| Formula | Symmetry | Method | Result | measured |
|---|---|---|---|---|
| Tl<sub>3</sub>IBr<sub>2</sub> | P-3m1 | r2SCAN+rVV10 | shortest Tl–Br distance 3.30 angstrom; shortest Tl–I distance 3.47 angstrom | - |
| BaMnF<sub>5</sub> | C2/c | r2SCAN+U | magnetic moment per atom 0.0 μB/atom | - |
| ScHfPTe | R3m | r2SCAN meta-GGA | electronic density of states at the Fermi level N(E<sub>F</sub>) 0.13 per eV per atom | - |
| Ti4Al2CN | P-3m1 | r2SCAN meta-GGA | shear modulus of elasticity 122 GPa; Young's modulus 291 GPa; Poisson's ratio 0.19; density 4.19 g/cm^3; bulk modulus (K) 155 GPa; Ranganathan–Ostoja-Starzewski anisotropy index 0.07 | Ti2AlC0.5N0.5 (alloy, 211 MAX phase, P63/mmc): density 4.2 g/cm³; Ti2AlC0.5N0.5 (alloy, MAX phase, hexagonal, P63/mmc): Poisson's ratio 0.18; Ti2AlC0.5N0.5 (alloy, P63/mmc): shear modulus 123 GPa (300 K, resonant ultrasound spectroscopy), Young's modulus 290 GPa (300 K, resonant ultrasound spectroscopy), bulk modulus 152 GPa (300 K, resonant ultrasound spectroscopy) |
| TlIn<sub>2</sub>PuI<sub>6</sub> | R3 | r2SCAN+rVV10 shifted to the HSE06 gap | ordinary refractive index at 589 nm 2.39; c-axis refractive index at 589 nm 2.26 | - |
| Lu<sub>6</sub>Mn<sub>23</sub> | Fm-3m | r2SCAN meta-GGA | Lu-site V<sub>zz</sub> 11.0 ×10²¹ V/m²; asymmetry parameter of the electric field gradient at Lu 0.00; magnitude of the Lu quadrupole coupling constant 925 MHz; highest Lu NQR frequency 198 MHz | - |
| Rb<sub>3</sub>LiV<sub>2</sub>F<sub>9</sub> | C2/m | r2SCAN+U | formation energy from the elements -3.1 eV/atom | - |
| SrCuGa3 | Cmcm | r2SCAN meta-GGA | ρλ product along the least favorable axis 16.4 ×10⁻¹⁶ Ω m² | - |